Calculated properties

[r2SCAN meta-GGA] orthorhombic Ta3O8 in Pmma, orthorhombic, +0.75% uniaxial strain along [010]: cell volume per atom = 13.5 A^3/atom [experiment: unstrained Ta3O8 (Pmma): volume 13.02 Å³/atom (diffraction)]